HSE06 hybrid DFT run on BiZnLiF6 in #143 finished: theoretical band gap = 6.36 eV
EAM (force field) run on Cu3AgPt in #160 (remark: without LO-TO splitting) finished: highest zone-center phonon = 252 cm-1
HSE06 hybrid DFT run on SnCs2Cl2I2 in #139, +1.6% biaxial strain in the (100) plane finished: volume = 45.0 Å³/atom
PET-OMat-S (machine-learned potential) run on KAg2Sb in Fm-3m finished: formation energy = 0.03 eV/atom
DFT (PBEsol) run on NiMnO2 in #65, at 8 GPa finished: lattice constant a = 5.908 Å, lattice constant b = 8.242 Å, lattice constant c = 2.957 Å, density = 6.718 g/cm³, change in volume = -4.242 %
r²SCAN+SOC run on Cu2Li3 in #69 finished: density of states within about 0.4 eV of the Fermi level = 0.336 states/eV per atom
DFT (PBEsol) run on AlAgSe2 in #156, +1.5% uniaxial strain along [1-100], other dimensions held finished: energy relative to the unstrained cell = 1.454 meV/atom, uniaxial stress, positive in tension = 1.513 GPa
DFT (PBEsol) run on BaSrGa2Al2 in P4mm finished: lowest optical phonon at the zone centre (negative if imaginary) = 75.14 cm⁻¹, resistivity from phonons at 300 K (in the basal plane) = 27.52 μΩ cm, resistivity from phonons at 300 K (along c) = 147.6 μΩ cm, electron-phonon coupling constant λ = 0.218, electrons' mean free path at 300 K = 12.42 nm
DD-r²SCANH run on scheelite-type ZrGeO4, +4.5% biaxial strain in the (001) plane, other dimensions held finished: theoretical band gap = 5.79 eV
r²SCAN+rVV10 run on BiLi2Rb4Sb in #38 (remark: doubtful: it includes the strain energy of another functional's geometry) finished: formation energy = -0.57 eV/atom
DFT (PBEsol) run on Ti4Fe in I4/m finished: elastic constant C33 = 239.6 GPa, elastic constant C44 = 48.35 GPa, Poisson's ratio (Hill average) = 0.329, longitudinal speed of sound in a polycrystal = 6.160 km/s, transverse speed of sound in a polycrystal = 3.111 km/s, elastic Debye temperature = 422.6 K
HSE06 hybrid DFT run on Zn2FeMn in #225 finished: lowest optical phonon at the zone centre (negative if imaginary) = 158.4 cm⁻¹
DFT-LDA run on Bi4As2Se3 in P-3m1 finished: electron effective mass = 0.09 m_e
DFT (PBEsol) run on Zn2Pb2S3Te in #156 (remark: without LO-TO splitting) finished: highest zone-center phonon = 299 cm-1
WC run on Al3Co4W in #139, on the lattice of WRu4Al3 finished: magnetic moment = 0.37 μB/atom
HSE06+D3 run on CaMgBiCl in R-3m finished: volume = 27.8 Å³/atom
r2SCAN meta-GGA run on MoPt2 in I4/mmm finished: density = 17.39 g/cm³, mean distance to the nearest neighbour = 2.738 Å, lattice constant a = 3.353 Å, lattice constant c = 8.256 Å, mean distance from the Mo site to its 10 nearest neighbours = 2.742 Å
AM05 run on Ag2Pt in #139 (remark: doubtful: it includes the strain energy of another functional's geometry) finished: formation energy = 0.02 eV/atom
SG4 run on Mg4BaGe2Si in #123 (remark: doubtful: it includes the strain energy of another functional's geometry) finished: formation energy = -0.38 eV/atom
PET-OMAD-S (machine-learned potential) run on ZnAlAsS in R3m finished: formation energy = -0.63 eV/atom
PET-OMat-S (machine-learned potential) run on spinel In2CdO4, +0.5% uniaxial strain along [001] finished: energy relative to the unstrained cell = 0.090 meV/atom, uniaxial stress, positive in tension = 0.395 GPa
r2SCAN meta-GGA run on BaPdO3 in C2/m finished: static dielectric constant = 20.4
HSE06 hybrid DFT run on cubic spinel Ge2SiN4, +2% biaxial strain in the (111) plane finished: theoretical smallest direct gap = 2.732 eV
HSE06 hybrid DFT run on NaSbTe2 in #166 finished: theoretical smallest direct gap = 1.528 eV [measured: NaSbTe2 (alloy, Fm-3m): band gap = 0.47 eV]